Benchmark for C3H6LiO7P (P-1)

Volume: calculated: r²SCAN+rVV10 9.16 Å³/atom | expt.: 9.61 Å³/atom (85 K, diffraction)